DFT results

| formula | space group | case | method | remark | net spin moment [μB/atom] | experimental value |
|---|---|---|---|---|---|---|
| Ba3O5V | I4/mcm | - | PBE+U | - | 0.0 | - |
| CrN2Ti | P4/mmm | - | PBE | - | 0.6 | - |
| Co3GaN | Pm-3m | in the Cr3GaN lattice | WC | - | 0.5 | - |
| Cu3Mn | Pmmm | +3% biaxial strain in the (001) plane, other dimensions held | PBEsol | - | 0.0 | - |
| spinel MgO4Ti2 | - | - | r2SCAN | doubtful | 0.3 | - |
| Ba3FeN3 | P6_3/m | (0001) in-plane biaxial strain of -4.5% | r2SCAN+rVV10 | - | 0.0 | - |
| CoMoTi2 | P4/mmm | - | r2SCAN | doubtful | 0.0 | - |
| Ag2F7MgV | Imma | - | PBE+U | - | 0.0 | - |
| GdIr4Mg | F-43m | in the MgGdNi4 lattice | WC | - | 1.1 | - |
| C6Cr3NbTa2 | Pmmm | under uniaxial strain of +1.5% in the [010] direction | LDA | - | 0.4 | - |
| B2Ba2NiO6 | C2/m | - | r2SCAN | - | 0.0 | - |
| Fe2Si | P6_3/mmc | - | r2SCAN | - | 1.4 | - |
| O4VW | I-4m2 | in the TiVO4 lattice | LAK | - | 0.5 | - |
| Bi2CrMn | Pnnm | - | r2SCAN | - | 1.7 | - |
| Nd2NiO4 | I4/mmm | - | r2SCAN | not the ground state | 1.1 | - |
| NiZnTi2O6 | R3 | - | r2SCANh | - | 0.2 | - |
| CeC3O6H3 | R3m | - | PBEsol | - | 0.1 | - |
| Fe2CoNi | P4/mmm | +1% biaxial strain in the (001) plane, other dimensions held | PBEsol | - | 1.7 | - |
| L12 Ni3Fe | Pm-3m | +2.4% biaxial strain in the (001) plane, other dimensions held | PBEsol | - | 1.2 | unstrained Ni3Fe (Cu3Au type, Pm-3m): saturation moment per atom = 1.2 μB (ordered, approximate) |
| Fe3Pt | P4/mmm | in the Fe3Co lattice | PBEsol | - | 2.0 | unstrained Fe0.75Pt0.25 (Pm-3m): saturation moment per atom = 2.15 μB |
| O9Ru2SnSr3 | Cmmm | (001) in-plane biaxial strain of +0.75% | PBEsol | - | 0.3 | - |
| VPtSSe3 | P3m1 | -1.5% biaxial strain in the (0001) plane | PBE+D3(BJ) | - | 0.2 | - |
| Co5FeMnPt | Pmmm | under uniaxial strain of -2.4% in the [001] direction | LDA | - | 1.1 | - |
| CoKO8Si3 | P-1 | - | r2SCAN | - | 0.0 | - |